First-principles data

Compound	Symmetry	System	expt.	Method	Remark	Computed band gap [eV]
Zn2Pb4SeTe5	Pm	-	-	PBE0@PBE	-	1.60
WSeTe	P-6m2	-	-	HSE06@PBE	-	1.16
Ni2Hf	Fd-3m	on the lattice of HfZn2	-	vdW-DF-cx	-	0.00
Ba3SiSe	P3m1	-	-	HSEsol	-	0.81
SnGaMo3Zr3	R3	+0.75% uniaxial strain along [1-100]	-	DFT (LDA)	-	0.00
ZnHgS2	P3m1	-3.6% biaxial strain in the (0001) plane, other dimensions held	-	DFT-PBEsol	-	0.44
Ga2Y	P6/mmm	+3% uniaxial strain along [0001]	unstrained Ga2Y (C32, P6/mmm): band gap = 0 eV (a metal, no gap)	DFT-r2SCAN	-	0.00
GaAl4P4As	R3m	at 8 GPa	-	HSE06+D3(BJ)	-	1.91
HfSnSSe3	P3m1	-2% biaxial strain in the (0001) plane	-	DFT (LDA)	-	0.00
K2PbPBr	Cmmm	-	-	DFT (LDA)	-	0.00
In3P2As	Pmm2	+1% biaxial strain in the (001) plane	-	rev-vdW-DF2	doubtful: the gap is so narrow that the bands may be crossed or inverted	0.02
Mo3WN4	P2/m	+2% uniaxial strain along [010]	-	BLYP	-	0.00
AgI (silver monoiodide)	Fm-3m	+1.6% biaxial strain in the (001) plane, other dimensions held	unstrained AgI (P63mc): band gap = 2.8 eV	HSE06@PBE	-	1.51
Ga2ZnS2Se2	Cmm2	-	-	HSEsol	-	2.42
Pb3HfSn2O9	Cmmm	-	-	PBE0	-	4.54
HfZrO4 (hafnium zirconate)	Pc	+1.6% uniaxial strain along [010]	-	DFT-PBEsol	-	4.01
AlB5N6	P-62m	-4.5% uniaxial strain along [1-100]	-	r2SCAN+D4	-	4.24
Al3InN4	Cm	-0.5% uniaxial strain along [001]	-	HSE06@PBE	-	3.51
CrB-type molybdenum monoboride	-	-	band gap = 0 eV (β, metallic, no gap)	DFT-r2SCAN	-	0.00
Ti4C3N	R-3m	+1.5% biaxial strain in the (0001) plane, other dimensions held	-	DFT-PBE	-	0.00
Bi2PbSe4	-	nanosheet	-	PW91	-	0.93
TlPt2S3	P-3m1	+1.5% biaxial strain in the (0001) plane	-	GLLB-SC	-	1.61
TlF (thallium monofluoride)	Pm-3m	-	-	DFT-PBEsol	doubtful	1.10
GaB5N3P3	P3m1	-	-	DFT-r2SCAN	doubtful: the gap is so narrow that the bands may be crossed or inverted	0.07
SrZrN2	R-3m	-1.6% biaxial strain in the (0001) plane	-	HSE06@PBE	-	1.20
GaZnS2Cl	P2/m	at 4.5 GPa	-	DFT (LDA)	-	0.70
Au2ZnSiS4	-	nanosheet	-	DFT-PBEsol	-	1.67
Ga2BeO4	P21/m	+1.2% biaxial strain in the (001) plane	-	DFT-PBE	-	2.55
α-divanadium pentoxide	-	-	band gap = 2.34 eV	HSE03	-	3.03
SnSi3O8	Cmmm	-	-	HSE06@PBE	-	5.04
CdI2-type platinum(IV) selenide	-	+0.8% biaxial strain in the (0001) plane	PtSe2 (1T, P-3m1): band gap = 0.62 eV (film, bilayer, scanning tunneling spectroscopy)	DFT (LDA)	-	0.00
rutile-type PdF2	P42/mnm	on the lattice of CrF2	-	DFT-PBE	-	0.00